With r2SCAN+rVV10 and r2SCAN, we obtain for rhombohedral CdZnTeSe [R3m, #160] a strongest Raman line of 153 cm-1, a strongest Raman line percent of area of 34, a strongest Raman line efficiency of 71 ×10⁻⁹ per cm per sr, a total Raman efficiency of 210 ×10⁻⁹ per cm per sr and a mean electronic permittivity of 7.12.

Calculations on Ba3HfF10 [Cmcm] (at 300 K) with DFT (r2SCAN) yield a frequency below which heat is carried (50%) of 48 cm-1 and a frequency below which heat is carried (90%) of 345 cm-1.

Calculations on trigonal BaSr2As2 [P-3m1, #164] (at 600 K) with r2SCAN+rVV10 yield a cubic forces at classical thermal displacements percent of harmonic of 28, a four phonon percent of heat carrying phonons scattering of 15 and a tunnelling percent of conductivity of 13.

Calculations on monoclinic Ti3O3N2 [Cm, #8] with DFT (r2SCAN) yield a mean longitudinal polar phonon of 90 meV.

With r2SCAN + SOC, we obtain for monoclinic AuSbO3 [C2/m, #12] (remark: The undoped crystal's own electrons and holes change the coefficient by 10 μV/K or more up to 10²⁰ per cm³ at 300 K, up to 10²⁰ at 600 K and up to 10²¹ at 900 K, and the second set's often at heavier doping and lower temperature too. Those values, of which some even have their sign reversed, hang on the overlap, and on giving electrons and holes the same relaxation time. r2SCAN can close a real gap. HSE06 gives these bands a gap of 0.44 eV) a undoped Seebeck coefficient (best conducting, 300 K) of -8 μV/K, a undoped Seebeck coefficient (best conducting, 600 K) of -22 μV/K, a undoped Seebeck coefficient (best conducting, 900 K) of -30 μV/K, a undoped Seebeck coefficient (second, 300 K) of -6 μV/K, a undoped Seebeck coefficient (second, 600 K) of -26 μV/K and a undoped Seebeck coefficient (second, 900 K) of -36 μV/K.

Calculations on conduction electrons in monoclinic BaSrPdO3 [C2/m, #12] with r2SCAN + SOC (remark: The undoped crystal's own electrons and holes change the coefficient by 10 μV/K or more up to 10¹⁹ per cm³ at 600 K and up to 10¹⁹ at 900 K, and the second set's often at heavier doping and lower temperature too. Those values hang on the gap, and on giving electrons and holes the same relaxation time. r2SCAN usually makes a gap too narrow. HSE06 gives these bands a gap of 2.01 eV) yield a Seebeck coefficient at 300 K (doping 1e+18 per cm³) of -595 μV/K, a Seebeck coefficient at 300 K (doping 1e+19 per cm³) of -398 μV/K, a Seebeck coefficient at 300 K (doping 1e+20 per cm³) of -209 μV/K and a Seebeck coefficient at 300 K (doping 1e+21 per cm³) of -43 μV/K.

Calculations on orthorhombic Rb2AgVS4 [Fddd, #70] with r2SCAN+rVV10 yield a volume of 27.4 Å³ per atom. As measured, Rb2AgVS4 (Fddd) has a volume of 28.16 Å³/atom (diffraction).

With r2SCAN + SOC, we obtain for holes in monoclinic InGaTe3 [Cc, #9] (remark: The undoped crystal's own electrons and holes change the coefficient by 10 μV/K or more up to 10¹⁸ per cm³ at 900 K, and the second set's often at heavier doping and lower temperature too. Those values hang on the gap, and on giving electrons and holes the same relaxation time. r2SCAN usually makes a gap too narrow. HSE06 gives these bands a gap of 1.18 eV) a highest power factor over relaxation time (300 K) of 4.2 ×10¹⁰ W/(m K² s), a highest power factor over relaxation time (600 K) of 14 ×10¹⁰ W/(m K² s) and a highest power factor over relaxation time (900 K) of 24 ×10¹⁰ W/(m K² s).